We ran r²SCAN on zinc sulphate (ZnSO4) [P-1] and found that its cell volume per atom is 21.3 Å^3/atom. As measured, ZnSO4 (Pnma) has a volume of 11.48 Å³/atom (diffraction).
We ran r²SCAN on YCo2Ga5 [P4/mmm] and found that its cell volume per atom is 15.4 Å^3/atom.
We ran r²SCAN on gallium antimonate (GaSbO4) [I41md] and found that its cell volume per atom is 10.8 Å^3/atom.
When Bi2Te2Se [R-3m] is calculated with HSE06+D3, the cell volume per atom is 30.5 Å^3/atom.
When Li2CdTi3O8 [R-3m] is calculated with r²SCAN, the cell volume per atom is 11.7 Å^3/atom.
When La4PtIn2Ge3 [Immm] is calculated with GGA-PBE, the cell volume per atom is 26.3 Å^3/atom.
When Co3Mn7O16 [Pm] is calculated with r2SCAN+U, the cell volume per atom is 10.2 Å^3/atom.
We ran r²SCAN on Li4Mg3HgAs4 [P-43m] and found that its cell volume per atom is 19.8 Å^3/atom.
When Mg2Si [Fm-3m] is calculated with r2SCANh, the cell volume per atom is 21.1 Å^3/atom. Experiment gives Mg2Si (Fm-3m) a volume of 21.34 Å³/atom (diffraction).
When U2NiSb4 [P-4m2] is calculated with r2SCAN+rVV10, the cell volume per atom is 24.7 Å^3/atom.
When Sc2AlSi2 [C2/c] is calculated with r²SCAN, the cell volume per atom is 17.4 Å^3/atom.
We ran r²SCAN on Sc4Rh7Si6 [I4/mmm] and found that its cell volume per atom is 15.8 Å^3/atom.